SrRuO3 (I4/mcm), at 4.5 GPa by r²SCAN => volume per atom 11.9 Å^3/atom; vs experiment: SrRuO3 (Pnma) at ambient pressure: volume = 12.08 Å³/atom (diffraction)
PdTiGe (P6̄2m) by HSE => volume per atom 15.4 Å^3/atom; vs experiment: volume = 15.52 Å³/atom (293 K, diffraction)
BiCa₃ClBr₂ (P4/mmm) by SCAN => volume per atom 32.1 Å^3/atom
CuBa₂Ge₂O₇ (P4̄2₁m) by GGA-PBEsol => volume per atom 16.1 Å^3/atom
SiC (P4122) by PET-MAD-S 1.6 (machine-learned potential) => volume per atom 11.1 Å^3/atom; vs experiment: SiC (R3m): volume = 10.33 Å³/atom (diffraction)
zinc-blende AlP (F-43m) by GFN1-xTB (tight binding) => volume per atom 21.5 Å^3/atom
LuSbO₄ (I4₁/a) by HSE => volume per atom 12.1 Å^3/atom
Al₅As₄Sb (I4̄) by HSE => volume per atom 24.0 Å^3/atom
In₂Sc₅N₇ (C2/m), C2/m chemical order, 33% hetero-pairs by PET-OMAD-S (machine-learned potential) => volume per atom 11.6 Å^3/atom
ZrTiIr4Cu2 (P4/mmm), at 2 GPa by GGA-PBEsol => volume per atom 14.1 Å^3/atom
Bi₃Hg₄K (P4/mmm) by r2SCAN+D3(BJ) => volume per atom 31.6 Å^3/atom
AlZn₂Cu₅ (I4/mmm) by r2SCAN+SOC => volume per atom 12.3 Å^3/atom
Sc3AsSeS (Imm2), -0.5% biaxial strain in the (001) plane by MS-B86bl => volume per atom 19.7 Å^3/atom
COS (R3m), at 4.5 GPa by rev-vdW-DF2 => volume per atom 15.7 Å^3/atom
In₄Cu₃Ni₅ (P3m1) by r²SCAN => volume per atom 13.9 Å^3/atom
NbTe₄ (P4/mcc), +0.75% axial strain in the [001] direction by GGA-PBEsol => volume per atom 28.5 Å^3/atom; vs experiment: unstrained NbTe4 (P4/mcc): volume = 27.67 Å³/atom (diffraction)